First-principles data

Within BEEF-vdW, the strontium bromide SrBr2 [R-3m] is found to have a calculated minimum direct band gap of 4.440 eV.
When BN (hexagonal (layered), P63/mmc) is measured, the smallest direct gap is 6.42 eV (film, 300 K, photocurrent excitation spectroscopy). Within HSE06@PBE, hexagonal BN (-1.5% isotropic strain within the (0001) plane) is found to have a calculated minimum direct band gap of 4.973 eV.